When BaMgSi (P4/nmm) is calculated with r²SCAN, the formation energy is -0.48 eV/atom.
We ran r²SCAN on CdSi2Te (P2221) and found that its net magnetic moment μ is 0.00 μB per atom.
When YCrSbO6 (C2) (double counting: following, kelvin: 600) is calculated with PBEsol+DMFT at 600 K, the magnetic-ion contribution to the states at the poorer edge of that gap is 72 %.
We ran r²SCAN on CsCl-type RhGa and found that its net magnetic moment μ is 0.00 μB per atom.
We ran HSEsol on AgGaSiS4 (I-4) and found that its energy above the lowest-energy combination of other phases is 3 meV per atom.
We ran r²SCAN+U on Cr2VO5 (Cc) and found that its maximum local moment m_max is 2.44 Bohr magnetons.
We ran r²SCAN+rVV10 on KIrTaO6 (Imm2) and found that its net magnetic moment μ is 0.00 μB per atom.
When CsFe2Zn2As3 (P4mm) is calculated with GGA-PBE, the formation energy is -0.21 eV/atom.
We ran the RPA on formation and cohesion (on PBEsol's orbitals) on ScTi3N5 (Cm) and found that its RPA cohesive energy is 6.03 eV/atom.
We ran diffusion Monte Carlo on cohesion (with LDA's fixed nodes, against r²SCAN) on Rb2TeO3 (rubidium tellurite) (P-3) and found that its DMC correction to the cohesive energy is -0.12 eV/atom.
When Mn5Co2PtAs2 (P42/mmc) is calculated with r²SCAN, the net magnetic moment μ is 0.00 μB per atom.
When BaGe2 (barium digermanide) (Cmmm) is calculated with r²SCAN, the formation energy is -0.54 eV/atom.
We ran GGA-PBE on K2NbVF6 (Fm-3m) and found that its crystallographic density Dx is 3.55 g/cm^3, its energy above the lowest-energy combination of other phases is 301 meV per atom and its energy of cohesion is 4.54 eV/atom.
When MgMn2Sb2 (P-3m1) is calculated with HSE06, the theoretical E_gap is 0.98 eV.
When LiOsO4 (C2/m) is calculated with the RPA on the volume (on PBEsol's orbitals), the RPA atomic volume is 10.51 A^3/atom.
We ran GGA-PBE on KMnI3 (Pnma) and found that its cell volume per atom is 37.2 A^3/atom.
When Fe5B2P (I4/mcm) is calculated with r²SCAN, the maximum local moment m_max is 2.57 Bohr magnetons, the saturation magnetic polarisation Js is 1.67 T, the absolute value of the spin polarization at EF is 50 % and the energy of the lowest non-ferromagnetic order relative to the ferromagnetic state is 14 meV per magnetic atom. As measured, it has an ordered moment of 1.73 μB (tetragonal, for Fe, magnetization) and a net moment of 1.07 μB/atom (with about 12% of the phosphorus replaced by boron, at 2 K, by magnetometry, on a single crystal).
When NbMo2B6 (P6/mmm) is calculated with r²SCAN, the cell volume per atom is 8.9 A^3/atom.
When SmRu2Si2 (I4/mmm) is calculated with PBEsol+DMFT at 600 K with a fixed double counting, paramagnetic (remark: 4f levels left out; 4f moments left out), the DMFT gap in the paramagnetic phase is 0.0 eV, the mass renormalisation factor within DMFT is 1.1, the DMFT electronic specific heat coefficient per formula unit is 5.7 mJ/(mol K²), the equal-time local moment from DMFT is 1.43 Bohr magnetons and the long-time μ_loc (DMFT) is 0.0 Bohr magnetons.
When Pb3Bi2Si3O12 (P21) is calculated with r²SCAN, the crystallographic density Dx is 7.30 g/cm^3 and the energy above the lowest-energy combination of other phases is 10 meV per atom.
We ran r²SCAN on MgTiN2 (R-3m) and found that its crystallographic density Dx is 4.23 g/cm^3.
When CsCaCl3 (cesium calcium chloride) (R-3c) is calculated with a fit to the RPA's screening (on r²SCAN's bands), the inverse screening radius is 1.26 Å⁻¹.
We ran GGA-PBE on Ta3ReOs2Si3 (Ima2) and found that its formation energy is -0.51 eV/atom.
We ran r²SCAN on CdGe2P2 (P1) and found that its cell volume per atom is 22.6 A^3/atom.
When CsZnAsSe4 (I-4) is calculated with r²SCAN, the cell volume per atom is 33.8 A^3/atom.
When FeVF8 (P21) is calculated with r²SCAN+U, the cell volume per atom is 14.0 A^3/atom.
When Ti6Sn2N (P-3m1) is calculated with r²SCAN, the formation energy is -0.76 eV/atom.
We ran r²SCAN on KLi6WO6 (R-3m) and found that its theoretical E_gap is 0.59 eV.
When double perovskite Cs2CuInBr6 is calculated with HSE06, the theoretical E_gap is 0.46 eV.
When Fe3GaN (R-3m) is calculated with r²SCAN, the crystallographic density Dx is 7.49 g/cm^3, the energy above the lowest-energy combination of other phases is 175 meV per atom, the energy of cohesion is 4.41 eV/atom and the density of states at the Fermi energy is 0.19 per eV per atom.
We ran HSE06 on Zr3N2Se2Br2 (C2/m) and found that its theoretical E_gap is 1.39 eV.
When HfTiBi (I4/mmm) is calculated with r²SCAN, the crystallographic density Dx is 11.13 g/cm^3, the energy above the lowest-energy combination of other phases is 46 meV per atom, the energy of cohesion is 4.63 eV/atom and the density of states at the Fermi energy is 0.53 per eV per atom.